| Compound | Symmetry | System | measured | Theory | Remark | Result |
|---|---|---|---|---|---|---|
| AuLiCu2 | P4/mmm | - | - | DFT-r2SCAN | - | formation enthalpy -0.19 eV atom⁻¹ |
| Al8P4As3Sb | P3m1 | - | - | r2SCAN-L | - | formation enthalpy -0.59 eV atom⁻¹ |
| Cu2NaKSe2 | P-3m1, #164 | (0001) in-plane biaxial strain of -1% | - | r2SCANh | - | calculated direct gap E_g,dir 1.206 eV |
| CuPd3 | Pmmm, #47 | - | - | r2SCAN+SOC | - | volume per atom 14.2 Å³/atom |
| YRh2B2 | Fddd | - | - | PET-OMAD-S (machine-learned potential) | - | softest optical mode frequency at q = 0 (negative if unstable) 72.66 cm⁻¹ |
| RhZr3Si3Ge2 | P-62m, #189 | - | - | DFT-PBEsol | - | formation enthalpy -0.64 eV atom⁻¹ |
| RuW | Pmma, #51 | - | - | DFT-HSE06 | without LO-TO splitting | highest-frequency Γ mode without LO–TO splitting 226 cm⁻¹ |
| Li2CaMg3Au6 | Cmmm | - | - | MACE-MPA-0 (machine-learned potential) | - | arithmetic mean of the Voigt and Reuss shear moduli 16.90 GPa; aggregate Young's modulus Y (VRH) 46.03 GPa; maximum zone-centre phonon frequency ω_max of the modelled cell 282.1 cm⁻¹; ΔE_mix vs. P4/mmm CaMgAu2 and P4/mmm LiMgAu2 28.48 meV per atom; polycrystalline Poisson's ratio ν (Hill average) 0.362; polycrystalline longitudinal sound velocity 2.835 km/s |
| BiNa2CsF6 | R3, #146 | - | - | HISS+SOC | - | calculated band gap 6.46 eV |
| Cd2Au2YMg | P-3m1, #164 | (0001) in-plane biaxial strain of +0.5% | - | r2SCAN+rVV10 | - | density of states within about 0.2 eV of the Fermi energy 0.446 states/eV per atom; energy relative to the unstrained structure 0.682 meV per atom; average in-plane stress (σ_xx + σ_yy)/2 (tensile > 0) 1.026 GPa |
| ZrCu2Al | P63/mmc | - | - | DFT-PBEsol | - | softest optical mode frequency at q = 0 (negative if unstable) 121.8 cm⁻¹; basal-plane resistivity due to electron-phonon scattering at 300 K 26.29 uOhm cm; phonon-limited resistivity along the c axis at 300 K 24.05 uOhm cm; e-ph coupling constant 0.260; electronic mean free path at T = 300 K 7.807 nm |
| Mg5SrAs4 | P-3m1, #164 | - | - | PET-OMat-S+D3(BJ) (machine-learned potential) | - | formation enthalpy -0.77 eV atom⁻¹ |
| Hg3ZnMg2Se3Te3 | Cm, #8 | - | - | DFT-r2SCAN | - | formation enthalpy -0.63 eV atom⁻¹ |
| Mn2Mg2SiGe | Imma, #74 | - | - | rev-vdW-DF2 | not the ground state | volume per atom 15.7 Å³/atom |
| NbAgRu | P63/mmc | on the lattice of NbCuAg | - | DFT-PBEsol | - | density of states within about 0.2 eV of the Fermi energy 1.155 states/eV per atom |
| CsGaS2-mC16 | C2/c | - | volume 30.83 Å³/atom (diffraction) | MACE-MPA-0 (machine-learned potential) | - | volume per atom 33.1 Å³/atom |
| ZnTeO4 | P2/c, #13 | at p = 8 GPa | - | DFT-r2SCAN | - | volume per atom 10.6 Å³/atom |
| Pd4Ca2SiGeSb2 | Amm2, #38 | - | - | DFT-PBEsol | - | bulk elastic modulus 93 GPa |
| Ge3S2Se2Te2 | P3m1, #156 | - | - | vdW-DF3-opt1 | - | volume per atom 22.7 Å³/atom |
| In2Ir2B | Immm, #71 | at p = 4.5 GPa | - | HSE12 | - | volume per atom 15.3 Å³/atom |
| Zn3HgSe2Te2 | R3m, #160 | - | - | Stillinger-Weber (force field) | - | arithmetic mean of the Voigt and Reuss shear moduli 25.18 GPa; aggregate Young's modulus Y (VRH) 67.07 GPa; elastic stiffness constant C11 103.2 GPa; elastic stiffness constant C12 51.07 GPa; elastic stiffness constant C13 46.15 GPa; elastic stiffness constant C33 105.2 GPa |
| TlPtTiLi | F-43m, #216 | - | - | DFT-r2SCAN | doubtful: two programs disagree under PBEsol | CBM effective mass 3.03 m_0 |
| TaHfVC3 | Imm2, #44 | - | - | r2SCAN+SOC | - | density of states within about 0.2 eV of the Fermi energy 0.380 states/eV per atom |
| Zr2CSb | P63/mmc | - | - | DFT-PBEsol | without LO-TO splitting | highest-frequency Γ mode without LO–TO splitting 556 cm⁻¹ |
| AlGa2ZnCa | I-4m2, #119 | (001) in-plane biaxial strain of -1.5% | - | DFT-PBEsol | without LO-TO splitting | highest-frequency Γ mode without LO–TO splitting 283 cm⁻¹ |
| Mg3Te2Se | Immm, #71 | - | - | SevenNet-0 (machine-learned potential) | - | arithmetic mean of the Voigt and Reuss shear moduli 26.88 GPa; aggregate Young's modulus Y (VRH) 69.20 GPa; polycrystalline Poisson's ratio ν (Hill average) 0.287; polycrystalline longitudinal sound velocity 4.446 km/s; transverse acoustic velocity v_T in polycrystalline form 2.429 km/s; Debye characteristic temperature from elastic data 276.8 K |
| SnAgBa | P6_3/mmc, #194 | - | - | DFT-PBEsol | - | formation enthalpy -0.48 eV atom⁻¹ |
| Ba2Al3NiGe4 | C222 | - | - | DFT-r2SCAN | doubtful: it relaxed to a cell whose proportions differ from the given one's by over 8% | calculated band gap 0.00 eV |
| MoVTe4 | P-6m2 | - | - | rVV10 | - | volume per atom 26.6 Å³/atom |
| CuSn | P6/mmm, #191 | - | - | DFT-HSE06 | - | calculated band gap 0.00 eV |
| Zn3Be3SeTe5 | P3m1, #156 | - | - | DFT-r2SCAN | without LO-TO splitting | highest-frequency Γ mode without LO–TO splitting 509 cm⁻¹ |
| Ir3TiO8 | R-3, #148 | - | - | DFT (LDA) | - | volume per atom 9.5 Å³/atom |